Task: estimate the PET-MAD-S 1.6+D3(BJ) (machine-learned potential) result for CaBi₂S₄ (calcium bismuth sulfide) (#166).
Answer: enthalpy of formation -1.08 eV atom⁻¹

Task: estimate the DFT-LDA result for Mn₇Pb intermetallic (#225).
Answer: net magnetic moment μ 3.03 μ_B/atom

Task: estimate the HSE06@PBE result for CsGeI2Br (Pmmm).
Answer: calculated band gap 2.13 eV

Task: estimate the DFT (PBEsol) result for NbW3NiSi7 (Pmm2).
Answer: enthalpy of formation 0.03 eV atom⁻¹

Task: estimate the SevenNet-l3i5 (machine-learned potential) result for Ta₅CoRu₅Pt intermetallic (#44).
Answer: enthalpy of formation -0.38 eV atom⁻¹

Q: What does SevenNet-0 (machine-learned potential) give for ScAgSe₂ (scandium silver selenide) (#166)?
A: The volume is 22.3 Å3/atom.

Task: estimate the DFT-LDA result for Ca₂IrO₄ (calcium iridium oxide) (#64) (at 8 GPa).
Answer: density of states N(E) averaged over approximately E_F ± 0.4 eV 0.465 states/eV per atom

Q: What does MVS give for Mg₄Sn₃GeSb₈ (#1)?
A: The calculated lowest direct band-gap energy E_dir is 1.487 eV.

Task: estimate the SevenNet-l3i5 (machine-learned potential) result for Ru₂PtAl₃ intermetallic (#123) (at 5 GPa).
Answer: volume 13.5 Å3/atom

Q: What does SCAN+rVV10 give for Sn2STe (P4/mmm)?
A: The R(589 nm) is 68.84 %, the real refractive index (589 nm) is 4.038, the 589 nm extinction coefficient is 5.144, the real refractive index (193 nm) is 1.163 and the 193 nm extinction coefficient is 1.437.

Task: estimate the SevenNet-l3i5 (machine-learned potential) result for Sr₃Ga₂Cu₂O₅Se₂ (#139) (+0.5% uniaxial strain along [100]).
Answer: volume 15.5 Å3/atom

Q: What does PET-OMat-S (machine-learned potential) give for AlB2-type zirconium boride (-1% uniaxial strain along [1-100])?
A: The E_strained − E_unstrained is 1.695 meV per atom and the axial stress under uniaxial loading (tensile positive) is -5.229 GPa.

Task: estimate the DFT (PBEsol) result for Ag₃AsSe₃ (#161).
Answer: volume 22.3 Å3/atom
When Ag3AsSe3 (R3c) is measured, the volume is 23.06 Å³/atom (diffraction).

Q: What does r2SCAN meta-GGA give for Ta₂Nb₂SiC₂ (#160) (+2.4% biaxial strain in the (0001) plane)?
A: The lattice parameter a is 3.190 Å, the unit cell dimension c is 34.01 Å, the mass per unit volume is 9.968 g cm⁻³, the mean distance to the closest neighbouring atom is 2.271 Å, the minimum first-shell coordination distance d_min of C is 2.185 Å and the largest C–ligand distance in the first coordination shell is 2.222 Å.

Task: estimate the rVV10 result for TiVS₃Se (#6).
Answer: volume 19.5 Å3/atom

Task: estimate the DFT-LDA result for CuIn₅ intermetallic (#123) (remark: doubtful).
Answer: density of states N(E) averaged over approximately E_F ± 0.2 eV 0.432 states/eV per atom